Mn2Co2C (P4/mmm)
functional: DFT-r2SCAN
site magnetic moment (max.): 3.96 Bohr magnetons
magnetisation μ0M: 0.89 T
magnitude of the spin polarisation P at the Fermi energy: 6 %
energetic preference for ferromagnetism over the lowest-lying alternative ordering: -28 meV per magnetic atom

LaCoO2 (R-3m)
functional: r2SCANh
site magnetic moment (max.): 1.81 Bohr magnetons
magnetisation μ0M: 0.00 T
energetic preference for ferromagnetism over the lowest-lying alternative ordering: -10 meV per magnetic atom

Hg3Ni2Te2F6 (P-3m1)
functional: DFT-r2SCAN
site magnetic moment (max.): 1.70 Bohr magnetons
magnetisation μ0M: 0.19 T
energetic preference for ferromagnetism over the lowest-lying alternative ordering: 0.0 meV per magnetic atom

CaTiAsH (P4/nmm)
functional: DFT-r2SCAN
remark: the magnetic order is undecided
site magnetic moment (max.): 0.40 Bohr magnetons
magnetisation μ0M: 0.00 T
magnitude of the spin polarisation P at the Fermi energy: 0.0 %
energetic preference for ferromagnetism over the lowest-lying alternative ordering: -2 meV per magnetic atom

Fe5Ge2Te2 (P-3m1)
functional: DFT-r2SCAN
remark: the magnetic order is undecided
site magnetic moment (max.): 2.87 Bohr magnetons
magnetisation μ0M: 0.84 T
magnitude of the spin polarisation P at the Fermi energy: 14 %
energetic preference for ferromagnetism over the lowest-lying alternative ordering: 1 meV per magnetic atom

BaPaO3 (Pm-3m)
functional: DFT-r2SCAN
site magnetic moment (max.): 0.73 Bohr magnetons
magnetisation μ0M: 0.00 T
energetic preference for ferromagnetism over the lowest-lying alternative ordering: -4 meV per magnetic atom

CuMn2Te4 (Fd-3m)
functional: DFT-r2SCAN
site magnetic moment (max.): 3.94 Bohr magnetons
magnetisation μ0M: 0.46 T
magnitude of the spin polarisation P at the Fermi energy: 75 %
energetic preference for ferromagnetism over the lowest-lying alternative ordering: 65 meV per magnetic atom

Sc3Ti2Ir3 (P63/mcm)
functional: DFT-r2SCAN
site magnetic moment (max.): 0.07 Bohr magnetons
magnetisation μ0M: 0.06 T
magnitude of the spin polarisation P at the Fermi energy: 8 %
energetic preference for ferromagnetism over the lowest-lying alternative ordering: 5 meV per magnetic atom

Mn2VS3 (P63/mcm)
functional: r2SCAN+rVV10
site magnetic moment (max.): 4.22 Bohr magnetons
magnetisation μ0M: 0.00 T
energetic preference for ferromagnetism over the lowest-lying alternative ordering: -224 meV per magnetic atom

Sr2TaMoO6 (P21/m)
functional: DFT-r2SCAN
site magnetic moment (max.): 1.32 Bohr magnetons
magnetisation μ0M: 0.00 T
energetic preference for ferromagnetism over the lowest-lying alternative ordering: -300.8 meV per magnetic atom

Ba2Mn3P2O2 (I4/mmm)
functional: DFT-r2SCAN
site magnetic moment (max.): 3.87 Bohr magnetons
magnetisation μ0M: 0.00 T
magnitude of the spin polarisation P at the Fermi energy: 0.0 %
energetic preference for ferromagnetism over the lowest-lying alternative ordering: -336 meV per magnetic atom

MnUF6 (R-3)
functional: DFT-r2SCAN
site magnetic moment (max.): 4.21 Bohr magnetons

Zr3Ta5V16 (P3m1)
functional: DFT-r2SCAN
remark: the magnetic order is undecided
site magnetic moment (max.): 0.62 Bohr magnetons
magnetisation μ0M: 0.01 T
magnitude of the spin polarisation P at the Fermi energy: 5 %
energetic preference for ferromagnetism over the lowest-lying alternative ordering: 0.0 meV per magnetic atom

Lu2Co3Ir (P63/mmc)
functional: DFT-r2SCAN
site magnetic moment (max.): 1.63 Bohr magnetons
magnetisation μ0M: 0.00 T
magnitude of the spin polarisation P at the Fermi energy: 0.0 %
energetic preference for ferromagnetism over the lowest-lying alternative ordering: -11 meV per magnetic atom

Mg2ZrCd (R-3)
functional: r2SCAN+rVV10
site magnetic moment (max.): 0.97 Bohr magnetons
magnetisation μ0M: 0.03 T
magnitude of the spin polarisation P at the Fermi energy: 54 %
energetic preference for ferromagnetism over the lowest-lying alternative ordering: -22 meV per magnetic atom

CsNiF3 (R-3m)
functional: r2SCAN+U
site magnetic moment (max.): 1.75 Bohr magnetons
magnetisation μ0M: 0.00 T
energetic preference for ferromagnetism over the lowest-lying alternative ordering: -18 meV per magnetic atom
observed: CsNiF3 (P63/mmc): ordered moment 2.26 μB (for Ni, neutron diffraction); CsNiF3 (phase not stated): saturation moment per atom 0.12 μB (4.2 K, not the form ordering near 2.7 K)